Computed values

sodalite (Al<sub>3</sub>Na<sub>4</sub>Si<sub>3</sub>O<sub>12</sub>Cl)
functional: DFT (r2SCAN)
average volume per atom: 15.2 Å³ per atom
expt.: volume 15.26 Å³/atom (301 K, diffraction)

CsGdZnS3 (Cmcm)
functional: r²SCAN+rVV10
average volume per atom: 27.1 Å³ per atom

ZnBeS<sub>2</sub> (zinc beryllium sulfide) (R3m)
functional: DFT (r2SCAN)
average volume per atom: 17.0 Å³ per atom

YSi<sub>3</sub> (yttrium silicide) (I4/mmm)
functional: DFT (r2SCAN)
average volume per atom: 17.7 Å³ per atom

SrBa<sub>2</sub>SiO (P4/mmm)
functional: r²SCAN+rVV10
average volume per atom: 28.8 Å³ per atom

C<sub>22</sub>H<sub>36</sub>CoN<sub>6</sub>O<sub>12</sub> (P-1)
functional: r²SCAN+rVV10
average volume per atom: 8.3 Å³ per atom

Pr<sub>4</sub>SiBr<sub>6</sub> (Pbam)
functional: r²SCAN+rVV10
average volume per atom: 37.5 Å³ per atom

SnCuYTeSe<sub>2</sub> (Cmcm)
functional: r²SCAN+rVV10
average volume per atom: 25.4 Å³ per atom

Ag<sub>2</sub>Au<sub>8</sub>In intermetallic (C2/m)
functional: DFT (r2SCAN)
average volume per atom: 18.7 Å³ per atom

YRh<sub>3</sub> intermetallic (P6<sub>3</sub>/mmc)
functional: DFT (r2SCAN)
average volume per atom: 17.1 Å³ per atom

Ca<sub>5</sub>ZnIn<sub>4</sub> intermetallic (P4/mmm)
functional: DFT (r2SCAN)
average volume per atom: 27.5 Å³ per atom

Pt<sub>2</sub>VSe<sub>3</sub> (platinum vanadium selenide) (P2<sub>1</sub>/m)
functional: r²SCAN+rVV10
average volume per atom: 20.9 Å³ per atom